crystal  space group  system  method  remark  average volume per atom [Å³/atom]  measured
InGa2AsSb2  I-4m2  +1% uniaxial deformation along [100]  PBEsol  -  28  -
NaOH  Pbcm  under biaxial strain of -0.75% in the (010) plane  MACE-MPA-0+D3(BJ) (machine-learned potential)  doubtful: it relaxed to a cell whose proportions differ from the given one's by over 8%  10  unstrained NaOH (P21/m): volume = 10.98 Å³/atom (diffraction)
Cr3Ga  Pm-3n  -  PBE  -  12  volume = 12.58 Å³/atom (diffraction)
Co3IrSi4  R3  -  PET-OMat-S (machine-learned potential)  -  12  -